According to GGA-PBE, Be6 Se5 Te1 [Cm] has a heat of formation of -0.7 eV per atom.
At the GGA-PBE level, pyrite-type palladium diantimonide shows an electronic DOS in a window of about ±0.4 eV centered on the Fermi energy of 0.348 states/eV per atom.
At the GGA-PBEsol level, Al4PAs3 [Amm2] shows a polycrystalline longitudinal sound velocity of 6.204 km/s, a polycrystalline transverse sound velocity of 3.478 km/s and a Θ_D (elastic) of 409.5 K.
According to GGA-PBE, the (1 1 0) surface of CsCl-type NiMn (6.1 Å thick film) (remark: doubtful: it includes the strain energy of another functional's geometry) has a surface energy per unit area of 1.8 J/m^2.
According to DFT-LDA, Hf1 Mo3 N6 Nb2 [P-62m] (remark: doubtful: it includes the strain energy of another functional's geometry) has an E_mix (ref. NbMoN2 and HfMoN2, both P-6m2) of -9.412 meV atom⁻¹.
At the SevenNet-0+D3(BJ) (machine-learned potential) level, a neutral vacant Si site (VSi) in rutile-type silica (+1.2% biaxial (001) strain, 24-atom supercell, Si-rich conditions) shows a defect formation enthalpy ΔH_f of 15.2 eV.
At the GGA-PBE level, a neutral vacant N site (VN) (site 2 of 2) in beta-germanium nitride (28-atom supercell) (remark: doubtful: the moment doesn't fit the electron count, so bands are partly filled on this k-mesh) shows a net spin magnetization integrated over the cell of 0.556 μ_B and a maximum site-projected spin moment of 0.126 μ_B.
At the GGA-PBE level, sulvanite Cu3VS4 [P-43m] shows a calculated band gap of 1.1 eV. When Cu3VS4 (P-43m) is measured, the optical gap is 1.3 eV (at an unstated temperature, by infrared absorption).